DFT results

PET-OMAD-S (machine-learned potential) run on C₅Ta₄Zr (R3̄m, rhombohedral) finished: V/N = 11.2 Å^3/atom
PET-OMat-S (machine-learned potential) run on wurtzite GaN (P63mc) finished: V/N = 11.8 Å^3/atom; vs measured: volume = 11.52 Å³/atom (diffraction)
r2SCAN run on chalcopyrite CuInSe₂, under biaxial strain of +1.5% in the (001) plane finished: V/N = 24.8 Å^3/atom; vs measured: unstrained CuInSe2 (I-42d): volume = 24.29 Å³/atom (diffraction)
LDA run on Pb₂S₂Ti₃ (R3̄m, rhombohedral) finished: V/N = 19.8 Å^3/atom
LDA run on MgO₂Pb (P4/nmm, tetragonal), [001] axis strained uniaxially by -1.6% finished: V/N = 17.0 Å^3/atom
PBE run on CNZr₂ (P4/mmm, tetragonal) finished: V/N = 12.6 Å^3/atom
rigid-ion Morse (force field) run on ordered Mg₀.₇₅Zn₀.₂₅O (Pm3̄m, cubic) finished: V/N = 9.4 Å^3/atom
PBEsol run on alpha-O₃W (P4/nmm, tetragonal), under biaxial strain of -4.5% in the (110) plane finished: V/N = 12.8 Å^3/atom; vs measured: unstrained O3W (P4/nmm): volume = 13.83 Å³/atom (diffraction)
GFN1-xTB (tight binding) run on ordered InP₀.₅As₀.₅ (I4̄2d, tetragonal) finished: V/N = 27.2 Å^3/atom
r2SCAN+D3(BJ) run on Se₂V (P3̄m1, trigonal), at p = 3 GPa finished: V/N = 18.5 Å^3/atom
PBE+D3(BJ) run on WZ InP finished: V/N = 25.6 Å^3/atom; vs measured: InP (F-43m): volume = 25.41 Å³/atom (diffraction)
PBE run on Na (Im-3m) finished: V/N = 37.1 Å^3/atom; vs measured: volume = 37.98 Å³/atom (78 K, diffraction)